Q: What does r2SCAN+rVV10 give for the AuZn(110) (Pm-3m)/LaRh(010) (Cmcm) interface?
A: The work of separation W_sep is 1.99 J/m^2, the shortest interfacial contact distance is 2.62 Å and the work function difference (AuZn minus LaRh) is 2.09 eV.

Task: estimate the r2SCAN+rVV10 with HSE06 band edges result for MgO(100) (Fm-3m) deposited on Bi2GeTe4(0001) (R-3m).
Answer: hole barrier from MgO into Bi2GeTe4 -1.57 eV and electron barrier from Bi2GeTe4 into MgO 4.78 eV

Task: estimate the DFT-r2SCAN result for a CuTa gate on HfO2 (remark: a learned potential made the glass).
Answer: work function of the separated electrode 4.05 eV and work of separation with slabs frozen at the interface geometry 2.11 J/m^2

Task: estimate the DFT-HSE06 result for GaAl2N3 (Cm, No. 8).
Answer: calculated Eg (direct) 4.72 eV and calculated SOC-corrected band gap 4.72 eV
When GaAl2N3 (alloy, P63mc) is measured, the band gap is 4.87 eV (film, optical transmittance and reflectance).